DFT results

compound; space group; system; method; volume [Å³/atom]; observed
rhombohedral CdAl4P4Te; R3m; -; r2SCAN; 22.8; -
SrHgIn2Ge; I4mm; -0.8% biaxial strain in the (110) plane; r2SCAN; 26.4; -
wurtzite AlAs; P6_3mc; uniaxially strained by -2.4% along [0001]; GFN1-xTB (tight binding); 21.4; unstrained AlAs (F-43m): volume 22.67 Å³/atom (diffraction)
rhombohedral LaTlSSe; R3m; -; r²SCAN+SOC; 30.8; -
Cs2NaAlF6; Fm-3m; -; SevenNet-0 (machine-learned potential); 16.7; Cs2NaAlF6 (R-3m): volume 16.46 Å³/atom (diffraction)
trigonal CaMg2P2O8; P-3; -; r²SCAN+rVV10; 13.3; -
monoclinic In4TeSeS2; Cm; -; PET-OMat-S+D3(BJ) (machine-learned potential); 29.7; -
tetragonal Ag2AuIn; P4/mmm; -; r²SCAN-L; 18.9; -
tetragonal AuCuIn2Te4; I-42m; -; r2SCAN; 31.8; -
rhombohedral Be2Mg2Se3Te; R3m; uniaxially strained by +2% along [1-100]; LDA; 22.4; -
cubic Ca2AuBi; Fm-3m; biaxial ε∥ = -0.75%, (001) plane; PBEsol; 25.9; -
ScMo5; Cmmm; -; PET-MAD-S 1.6 (machine-learned potential); 16.3; -